Calculated properties

Calculations on AlCdSSb (space group R3m) with HSE06+D3 yield a calculated min. direct gap of 1.10 eV, a calculated energy gap including spin-orbit interaction of 0.89 eV, a theoretical density of 4.65 g/cm³ and a decomposition energy (negative if stable) of 63 meV/atom.

With r2SCAN, we obtain for Rb2HfO2F2 (space group I4/mmm) a magnetic moment per atom of 0.00 μ_B/atom.

With r2SCAN, we obtain for a neutral O vacancy in Ac2LiNbO6 (space group P21/c) (in the oxygen-rich limit) a defect formation enthalpy ΔHf of 6.62 eV.

Calculations on the H interstitial in CuO3Ta (space group R-3c) with a hydrogen-like model (on r2SCAN's band mass) (remark: a hydrogen-like estimate) yield a donor level below the CBM (HSE06) of 0.00 eV and a deepest defect level from the nearest band edge (HSE06) of 0.00 eV.

Calculations on Ni2Pt3Sc2Ta2 (space group I4/mmm) with r2SCAN yield a theoretical density of 13.27 g/cm³, a decomposition energy (negative if stable) of 84 meV/atom, a crystal binding energy relative to isolated atoms of 6.36 eV atom⁻¹ and a DOS at the Fermi level of 0.65 per eV per atom.

Calculations on the (001) surface of Mg16Zn16Te31S (space group Cmm2) with r2SCAN yield an E_surf of 0.50 J/m^2.

Calculations on GaPd2Sn3 (space group Pcca) with r2SCAN yield a shear modulus of elasticity of 39 GPa and a Young's modulus (Y) of 103 GPa.

Calculations on ilmenite NaSbO3 (space group R-3) with derived from the study of a defect (r2SCAN, against HSE06's band edges), and from the study of self-trapping (r2SCAN, with the carrier's self-interaction removed) yield a ΔE for replacing h⁺ with H⁺ of -1.38 eV.

With r2SCAN, we obtain for Hf6O (space group R-3) a calculated bandgap of 0.00 eV.

With r2SCAN, we obtain for Cr23C6-type B6Fe23 a V/N of 10.4 Å³ per atom. Experimentally, it has a volume of 10.74 Å³/atom (diffraction).

With HSE06, we obtain for Cd2Hg2S3Te (space group Cmm2) a calculated min. direct gap of 0.84 eV and a calculated energy gap including spin-orbit interaction of 0.74 eV.

Calculations on Ba4OSb2 (space group I4mm) (start: r²SCAN) with GW (G0W0 from r2SCAN) yield a calculated bandgap of 1.56 eV.

With r2SCAN+rVV10, we obtain for PtRhTe3 (space group P63mc) a bulk modulus B0 of 74 GPa.

With r2SCAN, we obtain for PtZr (space group P63/mmc) a V/N of 20.6 Å³ per atom. Measurements on PtZr (Pm-3m) find a volume of 18.13 Å³/atom (diffraction).

Calculations on trilithium vanadate (Li3VO4) (space group Pmn21) with r2SCAN+U+rVV10 yield a ΔHf of -2.48 eV atom⁻¹.

Calculations on TaHS2 (space group R3m) with r2SCAN+rVV10 yield a calculated bandgap of 2.24 eV.